Calculated properties

compound, space group, system, experimental value, functional, remark, result
monoclinic ordered Sc₀.₅Ga₀.₅N, P2/m, -, -, HSE06, -, calculated energy band gap 2.45 eV
hexagonal PdO₂ (palladium(IV) oxide), P6₃mc, "biaxial ε_∥ = +0.5%, (0001) plane", -, HSE06+D3(BJ), -, calculated minimum vertical band gap 2.899 eV
2H-copper aluminum dioxide, -, -, "CuAlO2 (delafossite 3R, R-3m): highest zone-centre phonon = 773 cm⁻¹ (powder, 300 K, Raman spectroscopy)", rigid-ion Morse (force field), without LO-TO splitting, ω_max(Γ) 979 cm^-1
tetragonal CaS₂ (calcium disulphide), I4/mcm, -, -, DD-r2SCANH, -, calculated minimum vertical band gap 3.592 eV
tetragonal LiBSiO₄, I4̄, -, -, G0W0+BSE, -, binding energy of the first direct exciton 1.196 eV; lowest dipole-allowed exciton energy 9.463 eV; BSE refractive index at 589 nm 1.609
tetragonal AuRu₂Hf₃, P4/mmm, keeping the Hf₃Ru₂Cu lattice, -, r2SCAN, -, lowest q = 0 optical phonon frequency ν_opt (minus sign if imaginary) 59.49 cm^-1
orthorhombic PdTi₅, Cmmm, +2% strain applied along the [100] axis, -, BEEF-vdW, -, cell volume per atom 16.7 A^3/atom
hexagonal In₂C, P6₃/mmc, -, -, PBEsol, -, density of states within about 0.2 eV of the Fermi energy 0.105 states/eV per atom
orthorhombic Ni₂TiSi₂, Fmmm, -, -, r2SCAN, -, cell volume per atom 12.7 A^3/atom
tetragonal Ni₅ZrAs, P4/mmm, keeping the ZrPd₅As lattice, -, PBEsol+DMFT, -, max. long-lived d moment (PM state) 0.092 μ_B; largest equal-time local magnetic moment of any d shell 1.040 μ_B; quasiparticle mass enhancement 1.537
hexagonal K₄Na₂PBi, P6̄m2, -, -, HSE06, -, lowest q = 0 optical phonon frequency ν_opt (minus sign if imaginary) 48.67 cm^-1
monoclinic Cu₃TaTi₂, P2/m, keeping the Ti₂TaAl₃ lattice, -, HSE12+SOC, -, density of states within about 0.2 eV of the Fermi energy 0.753 states/eV per atom
tetragonal Nb₂LaBaO₆, P4/mmm, -, -, HSE06, -, calculated energy band gap 0.00 eV
tetragonal CoNb₂, I4/mcm, "biaxial ε_∥ = +3%, (110) plane", -, PET-OMAD-S (machine-learned potential), -, cell volume per atom 15.3 A^3/atom
WTi2SiC4, P3m1, -, -, PET-OMat-S (machine-learned potential), -, lowest q = 0 optical phonon frequency ν_opt (minus sign if imaginary) 82.21 cm^-1
rhombohedral Al₃InN₃As, R3m, "biaxial ε_∥ = +1.5%, (0001) plane", -, HSE12s+SOC, -, density of states within about 0.2 eV of the Fermi energy 0.075 states/eV per atom; mean in-plane stress σ_∥ (positive = tensile) 3.944 GPa
orthorhombic AlGa₂Sb₃, F222, -, -, HSE06, -, calculated energy band gap 0.00 eV
RbNaCdF6, P312, +1.5% shear strain between [11-20] and [0001], -, HSE06, doubtful: the cell isn't fully relaxed, calculated energy band gap 0.00 eV
monoclinic ScLu₃C₂F₄, Cm, -, -, PBEsol, doubtful: two programs disagree under PBEsol, cell volume per atom 15.6 A^3/atom
orthorhombic Mg₂GeO₄ (magnesium orthogermanate), Imma, at 16 GPa, "Mg2GeO4 (spinel, Fd-3m): optical gap = 5.1 eV (film, spectroscopic ellipsometry)", HSE06, -, calculated energy band gap 5.35 eV
LaTi2Si2N, I4/mmm, -, -, r2SCAN, -, "Drude plasma energy ħω_p averaged over directions 3.189 eV; ω_p (basal plane) 2.966 eV; intraband plasma energy for polarisation parallel to the c axis 3.593 eV; ρ_0λ averaged over transport directions 15.83 10⁻¹⁶ Ω m²; in-plane ρ_0 × λ (⊥ c) 16.85 10⁻¹⁶ Ω m²; bulk resistivity × MFP, c direction 14.12 10⁻¹⁶ Ω m²"
hexagonal Ga₃ZnSr₃Si₂, P6̄2m, -, -, HISS, -, calculated energy band gap 0.00 eV
ScAlN2, P4/nmm, at 4.5 GPa, -, r2SCAN, without LO-TO splitting, ω_max(Γ) 818 cm^-1
trigonal ZnSr₂BaSi₂O₈, P3̄m1, "biaxial ε_∥ = -0.75%, (112̄0) plane", -, r2SCAN, -, lowest q = 0 optical phonon frequency ν_opt (minus sign if imaginary) 44.95 cm^-1; average high-frequency dielectric constant 3.278; mean long-wavelength refractive index 1.810
TiZr2MoN4, P3m1, -, -, PET-OMat-S (machine-learned potential), -, Hill-averaged shear modulus G_H 131.2 GPa; VRH Young's modulus 334.8 GPa; c11 405.7 GPa; c12 119.5 GPa; c13 167.4 GPa; c33 558.6 GPa
tetragonal AuAgYMg, I4/mmm, -, -, OFR2, -, density of states within about 0.4 eV of the Fermi energy 0.532 states/eV per atom; excess enthalpy over a mechanical mixture of P4/mmm MgYAu₂ and P4/mmm MgYAg₂ -9.483 meV/atom
tetragonal Cd₂RuZr₃, P4/mmm, -, -, vdW-DF, -, cell volume per atom 21.1 A^3/atom
tetragonal Al₄GaN₂P₃, I4̄m2, "biaxial ε_∥ = +0.8%, (001) plane", -, HSE06, -, calculated minimum vertical band gap 0.677 eV; E(ε) − E(0) 1.082 meV/atom; mean in-plane stress σ_∥ (positive = tensile) 1.366 GPa
L10 CoPt, P4/mmm, +1% uniaxial strain along [001], unstrained CoPt (P4/mmm): net moment = 1.2 μB/atom, LDA+SOC, -, magnetic moment 1.04 Bohr magnetons per atom
HfZnIn, P63/mmc, -, -, HSE06, doubtful: it includes the strain energy of another functional's geometry, enthalpy of formation -0.20 eV per atom
rhombohedral Zr₃S₂Se₄, R3, -, -, r2SCAN+D3(BJ), -, lattice parameter a 6.489 Å; lattice constant c 18.25 Å; volumetric mass density 4.893 g/cc; nearest-neighbor distance averaged over all atoms 2.617 Å; shortest center-to-vertex distance in the Se coordination polyhedron 2.687 Å; maximum first-shell bond length around selenium 2.696 Å
tetragonal InHg₂CuTe₄, I4̄2m, -, -, PBEsol, -, Hill-averaged shear modulus G_H 17.03 GPa; VRH Young's modulus 45.50 GPa; c11 59.42 GPa; c12 39.58 GPa; c13 39.28 GPa; c33 60.22 GPa